Simulation summary

DFT-PBE predicts that Sc3Al2GaN6 (R3, rhombohedral) (remark: without LO-TO splitting) has a top zone-centre optical mode of 660 cm⁻¹.
DFT-PBEsol predicts that KLiTe (P4/nmm) (+3% biaxial strain in the (001) plane) has an out-of-plane strain normal to (001) of -2.574 %.
mBJ predicts that Sr2InTaO6 (Fm-3m) has a calculated minimum direct band gap of 5.590 eV. Measurements on Sr2InTaO6 (P21/c) find a band gap of 3.84 eV (powder, diffuse reflectance).
PW91 predicts that an atomically thin sheet of Zr3Cl4F2 (uniaxial strain ε_yy = +1.5%, y in-plane and ⊥ shortest lattice vector) has a calculated minimum direct band gap of 1.222 eV.